Crystal, Space group, System, observed, Theory, Remark, Formation enthalpy [eV per atom]
NbVN2, Pmm2, -, -, PBEsol, -, -1.32
AgTaP2, "R-3m, No. 166", -, -, PET-OMAD-S (machine-learned potential), -, -0.18
rutile GeO2, P42/mnm, -, formation enthalpy -580.1 kJ/mol (298.15 K), LDA, -, -2.04
phenacite-type germanium nitride, -, -, Ge3N4 (phase not stated): formation enthalpy -15.1 kcal/mol (298 K), RPBE, doubtful: it includes the strain energy of another functional's geometry, 0.15
Sc4InGaN6, "C2/m, No. 12", -, -, PBE, -, -1.18
MoRuN2, "P3m1, No. 156", -, -, PET-OMAD-S (machine-learned potential), -, -0.04
ZnBi2SiO6, "R3, No. 146", -, -, MACE-MPA-0 (machine-learned potential), -, -1.79
ordered Ga0.2Al0.8Sb, "Cm, No. 8", -, -, PET-OMat-S (machine-learned potential), -, -0.14
ordered W0.25Mo0.75S1.5Se0.5, "Cm, No. 8", -, -, r2SCAN+D3(BJ), -, -0.96
La2CH2, "I-4m2, No. 119", -, -, r²SCAN, -, -0.26
ordered Hf0.5Zr0.5O2, "R-3m, No. 166", -, -, MACE-MPA-0 (machine-learned potential), -, -3.55
HfZr2N3, "I4/mmm, No. 139", -, -, r²SCAN, doubtful: it includes the strain energy of another functional's geometry, -1.99
FeV2O5, "Cmcm, No. 63", -, -, PBE+U, -, -2.25
NbAl12, "Im-3, No. 204", -, -, SevenNet-0 (machine-learned potential), -, -0.14
Fe2PtNi, I4/mmm, -, -, SevenNet-0 (machine-learned potential), -, -0.11
Ag2In, P63/mmc, -, -, PBEsol, -, -0.02
Li2BiAsF12, P-1, -, -, PBE, -, -2.27
LaBiSc2O6, "P4/mmm, No. 123", -, -, SevenNet-l3i5 (machine-learned potential), -, -2.69
Zr2TiN3, "Immm, No. 71", -, -, PET-OMat-S (machine-learned potential), -, -1.76
Mg6ZnO7, "R-3m, No. 166", -, -, PBEsol, -, -2.62
alpha-quartz silica, -, -, "formation enthalpy -910.94 kJ/mol (alpha, 298 K)", PBE+D2, doubtful: it includes the strain energy of another functional's geometry, -2.82
CaCeCuO4, Aem2, -, -, PBEsol, doubtful: it includes the strain energy of another functional's geometry, -2.39
ordered Sc0.8In0.2N, "R-3m, No. 166", -, -, MACE-MPA-0+D3(BJ) (machine-learned potential), -, -1.66
Sr3Co4Ga4, "I-43m, No. 217", -, -, PBE, -, -0.25
wurtzite GaSb, P63mc, started as Cmc21, "GaSb (zincblende, F-43m): formation enthalpy -44 kJ/mol, or -0.228 eV/atom (298 K)", PBE, -, -0.15
MgFe12Cd12Al4, "I-43m, No. 217", -, -, PBE, -, 0.18
YTaO4, P-4m2, -, "YTaO4 (M' monoclinic, P2/c): formation enthalpy -2067 kJ/mol (powder, 298 K, oxide melt solution calorimetry with literature oxide enthalpies)", PBE, -, -3.07
cubic BaMoO3, -, -, formation enthalpy -1234 kJ/mol, PBEsol, -, -2.56
P2Te2S, -, 2D sheet, -, PBE, -, 0.12
ZrOS (zirconium oxysulfide), "F-43m, No. 216", -, -, MACE-MPA-0 (machine-learned potential), -, -1.85
Ti3CoPd2Ge3, "Amm2, No. 38", -, -, MACE-MPA-0 (machine-learned potential), -, -0.66
Ta5NbC3, "Cm, No. 8", -, -, r²SCAN, -, -0.71